Simulation summary

Within r2SCAN+U, LiZnCr(PO4)2 (#143) is found to have an energy of formation of -2.4 eV/atom.

Within optB86b-vdW, ReB2-type RuB2 (P63/mmc) is found to have an energy of formation of -0.3 eV/atom.

Within HSE06, parsonsite (Pb2UO2(PO4)2) is found to have an energy of formation of -2.4 eV/atom.

Within r2SCAN, Pd6Zn7 (Immm) is found to have an energy of formation of -0.6 eV/atom.

In experiments on SnS (Pnma), the formation enthalpy is -100 kJ/mol, or -0.52 eV per atom. Within r2SCAN+rVV10, SnS (#215) is found to have an energy of formation of -0.4 eV/atom.

HgWMoSe4 (#11) was studied in r2SCAN+rVV10, where its energy of formation equals -0.6 eV/atom.

Si5As2 (#12) was studied in r2SCAN, where its energy of formation equals 0.0 eV/atom.

Measurements on MnSO4 (Cmcm) find a formation enthalpy of -254.6 kcal/mol (298 K, evaluated from literature data). α-MnSO4 was studied in r2SCAN+U, where its energy of formation equals -1.8 eV/atom.

CaWON2 (#145) was studied in rev-vdW-DF2, where its energy of formation equals -1.6 eV/atom.

Within r2SCAN, Zr3SiC2 (#194) is found to have an energy of formation of -0.9 eV/atom.

CsNbTe2 (#194) was studied in r2SCAN+rVV10, where its energy of formation equals -0.8 eV/atom.

Zr6NbS8 (#187) was studied in r2SCAN, where its energy of formation equals -1.7 eV/atom.

Lu4HfGe2O12 (#8) was studied in HSE06, where its energy of formation equals -3.1 eV/atom.

BaBeGe (P63/mmc) was studied in r2SCAN, where its energy of formation equals -0.4 eV/atom.

As measured, SeO2 (P42/mbc) has a formation enthalpy of -225 kJ/mol (298 K, Kubaschewski thermochemical tables). Within r2SCAN+rVV10, SeO2 (P41212) is found to have an energy of formation of -0.7 eV/atom.

Within r2SCAN, Ca4DyO5 (I4/m) is found to have an energy of formation of -3.2 eV/atom.

Within r2SCAN, chalcopyrite CuAlS2 (#122) is found to have an energy of formation of -1.0 eV/atom.

Zr5Cu4 (I4/mmm) was studied in r2SCAN, where its energy of formation equals -0.1 eV/atom.

AuWTe4 (#11) (NSP calculation) was studied in r2SCAN, where its energy of formation equals 0.0 eV/atom.

Within r2SCAN, Co4Be17Al3 (I-42m) is found to have an energy of formation of -0.3 eV/atom.

Sc7TiN8 (#225) was studied in r2SCAN, where its energy of formation equals -2.2 eV/atom.

MgBe3Te4 (#215) was studied in r2SCAN+rVV10, where its energy of formation equals -0.5 eV/atom.

Within PBEsol, Hf4Si3AsTe4 (P-42m) is found to have an energy of formation of -0.8 eV/atom.

K2MnV2O7 (#113) was studied in r2SCAN+U, where its energy of formation equals -2.4 eV/atom.

Within r2SCAN+rVV10, In5Bi3 (#140) is found to have an energy of formation of 0.0 eV/atom.

Within r2SCAN, Cd3Te2S (#9) is found to have an energy of formation of -0.6 eV/atom.

Be5Te4S (#119) was studied in r2SCAN+rVV10, where its energy of formation equals -0.6 eV/atom.

Within r2SCAN, Li5Mg2AlP4 (#121) is found to have an energy of formation of -0.9 eV/atom.

Within HSE06, KBC5 (#38) is found to have an energy of formation of -0.1 eV/atom.

LaAsO (#141) was studied in r2SCAN, where its energy of formation equals -2.5 eV/atom.

Within r2SCAN, TiAuIn (#216) is found to have an energy of formation of -0.4 eV/atom.

Within r2SCAN+rVV10, HfZrSe2 (#187) is found to have an energy of formation of -1.2 eV/atom.